With MACE-MPA-0 (machine-learned potential), we obtain for tetragonal Al$_{4}$Ga$_{2}$YZn (space group P4/mmm) (remark: without LO-TO splitting) an ω$_{max}$(Γ) of 282 cm-1.
Calculations on cubic AlAu$_{2}$Sc (space group Fm$\bar{3}$m) with SCAN yield a volume of 17 Å³/atom.
With DFT-r2SCAN, we obtain for tetragonal B$_{2}$Ta$_{3}$ (space group P4/mbm) a volume of 13 Å³/atom.
With vdW-DF2, we obtain for tetragonal O$_{5}$PTa (space group P4/nmm) (remark: doubtful: it includes the strain energy of another functional's geometry) an E$_{form}$ of -2.7 eV atom⁻¹.
Calculations on orthorhombic Hg$_{4}$SSe$_{3}$ (space group Amm2) (P = 3 GPa) with Stillinger-Weber (force field) (remark: without LO-TO splitting) yield an ω$_{max}$(Γ) of 360 cm-1.
Calculations on tetragonal Ni$_{2}$YZr$_{2}$ (space group I4/mmm) (at the lattice parameters of YTa$_{2}$Ni$_{2}$) with MACE-MPA-0 (machine-learned potential) yield a minimum optical phonon frequency ω$_{min}$ at the Γ point (imaginary modes negative) of 66.54 cm-1.
With DFT-PBEsol, we obtain for trigonal HgMg$_{3}$Se$_{3}$Te (space group P3m1) ((11$\bar{2}$0) biaxial strain, ε$_{∥}$ = +2.4%, ε$_{⊥}$ = 0) a calculated band-gap energy of 0.3 eV.
With DFT-r2SCAN, we obtain for ThCr2Si2-type LaCo2P2 (space group I4/mmm) (at 6 GPa) a mean density of states in a window of roughly ±0.2 eV centred on E$_{F}$ of 0.565 states/eV per atom, a spin polarization near the Fermi level of 23.28 % and a highest spin moment of any atom of 0.681 Bohr magnetons. Measurements on LaCo2P2 (tetragonal, I4/mmm) at ambient pressure find an ordered moment of 0.4 μB (for Co).